DFT results

cubic HfFeIrZn in F-43m, lattice fixed to that of TiFeIrZn / MACE-MPA-0 (machine-learned potential) (remark: without LO-TO splitting) / top zone-centre optical mode 229 cm^-1
anatase titania / HSE06+D3(BJ) / calculated bandgap energy 3.70 eV [experiment: band gap = 3.23 eV (anatase)]
NaAgGa2S4 in I-4 / DD-RSH-CAM / calculated bandgap energy 3.61 eV
Sc2InAl2N5 in I4mm / HSE06 / calculated minimum direct band gap 1.907 eV
monoclinic Pb5SeTe4 in C2/m / PBEsol / cell volume per atom 32.4 Å^3/atom
trigonal GaZn5 in P-3m1 / HSE12 / calculated bandgap energy 0.00 eV
tetragonal BaGaAlSe4 in P4/nbm, -1.5% (001) biaxial strain / r2SCAN+D3(BJ)-ATM+SOC / calculated bandgap energy 2.15 eV
L12-ordered Ni3Co, (001) in-plane biaxial strain of +2.4%, no out-of-plane cell relaxation / PBEsol / DOS within ~0.2 eV of E_F 1.593 states/eV per atom / ⟨v_F⟩ 2.109 10⁵ m/s / spin polarization near E_F -79.93 % / largest local spin magnetic moment μ_spin 1.751 μ_B / E(ε) − E(0) 18.37 meV atom⁻¹ / mean in-plane stress (negative in compression) 10.77 GPa [experiment: unstrained Ni3Co (alloy, Fm-3m): ordered moment = 1.9 μB (for Co, neutron diffuse scattering)]
rhombohedral Pb2Sn2SeTe3 in R-3m / MS1 / calculated bandgap energy 0.26 eV
tetragonal TiMoNi in I4mm / SevenNet-0 (machine-learned potential) / compression modulus 169 GPa
orthorhombic Cd2Sn2SSe2Te in Pmm2, lattice fixed to that of Sn2Pb2SSe2Te / HSE06 / calculated bandgap energy 0.00 eV
tetragonal V2MoPd in P4/nmm / HSE06 / DOS within ~0.2 eV of E_F 0.456 states/eV per atom
rhombohedral CoNi2Cu3Sn6 in R-3 / HISS / DOS within ~0.4 eV of E_F 0.330 states/eV per atom / enthalpy of mixing ΔH_mix from the P-3m1 end members NiCuSn2 and CoCuSn2 0.603 meV atom⁻¹
R-niobium(V) oxide, uniaxial strain ∥ [001]: -1% / HISS / calculated bandgap energy 4.44 eV [experiment: unstrained Nb2O5 (phase not stated): band gap = 3.49 eV (approximate)]
tetragonal Cr2CoAl3 in P4/mmm / HISS (remark: not the ground state; doubtful: it relaxed to a cell whose proportions differ from the given one's by over 8%) / elastic tensor component C13 86.58 GPa / elastic tensor component C33 124.6 GPa / elastic tensor component C44 111.9 GPa / largest local spin magnetic moment μ_spin 3.822 μ_B / Poisson's ratio from the Hill-averaged bulk and shear moduli 0.216 / aggregate compressional wave velocity V_P 6.710 km s⁻¹
orthorhombic Hf2N2Se in Immm / r2SCAN / hole effective mass (harmonic mean over directions) 0.391 mₑ / relative total energy (P-3m1 phase taken as zero) 15.68 meV atom⁻¹